Simulation summary

formula; space group; system; method; remark; result; observed
PbCdS2; P3m1; at p = 1 GPa; GLLB-SC; doubtful; hole mass (harmonic mean over directions) 0.752 m_e; -
tetragonal Cr2B; -; -; DFT (PBEsol); -; volume 9 Å³/atom; volume 9.67 Å³/atom (diffraction)
ordered Hg0.5Zn0.5O; P3m1; -; HSE06 hybrid DFT; -; theoretical band gap 0.4 eV; -
WSnTe4; P3m1; -; PET-OMat-S (machine-learned potential); doubtful: it includes the strain energy of another functional's geometry; formation energy 0.1 eV/atom; -
CdPb2Te3; P-3m1; -; SevenNet-l3i5 (machine-learned potential); -; "elastic constant C44 17.41 GPa; Poisson's ratio (Hill average) 0.335; longitudinal speed of sound in a polycrystal 2.824 km/s; transverse speed of sound in a polycrystal 1.406 km/s; elastic Debye temperature 146.2 K"; -
ordered WSe0.5Te1.5; P3m1; -; PBE0; -; theoretical band gap 1.7 eV; -
Sc2Te3; R-3m; -; GW (G₀W₀@PBE); -; theoretical band gap 0.9 eV; -
ordered KTa0.5Nb0.5S3; P4/mmm; -; SevenNet-l3i5 (machine-learned potential); -; lowest optical phonon at the zone centre (negative if imaginary) -94.22 cm⁻¹; -
LiCuF2; P4/mmm; -; SevenNet-l3i5 (machine-learned potential); doubtful: it relaxed to a cell whose proportions differ from the given one's by over 8%; "elastic constant C11 92.20 GPa; elastic constant C12 68.61 GPa; elastic constant C13 79.39 GPa; elastic constant C33 110.8 GPa; elastic constant C44 18.87 GPa"; -
Pd8PI; P-4; +2% uniaxial strain along [110]; DFT (PBE); -; "density of states within about 0.2 eV of the Fermi level 0.486 states/eV per atom; energy relative to the unstrained cell 2.041 meV/atom; uniaxial stress, positive in tension 1.953 GPa"; -
MoGeSi; Cmcm; +2% biaxial strain parallel to (010); DFT (PBEsol); doubtful; density of states within about 0.2 eV of the Fermi level 0.130 states/eV per atom; -
Na3HF2; C2/m; under uniaxial strain of -0.8% in the [100] direction; HSE06@PBE; -; theoretical band gap 5.4 eV; -